DFT results

NaCl-type tin monoselenide by DFT-LDA -> average volume per atom 25.6 Å³/atom [measured: volume = 27.27 Å³/atom (diffraction)]
h-boron nitride (#194), biaxially strained by -0.5% in the (0001) plane by GLLB-SC -> calculated lowest direct band-gap energy E_dir 6.426 eV [measured: BN (hexagonal layered, P63/mmc): smallest direct gap = 6.36 eV (film, 300 K, photocurrent excitation spectroscopy)]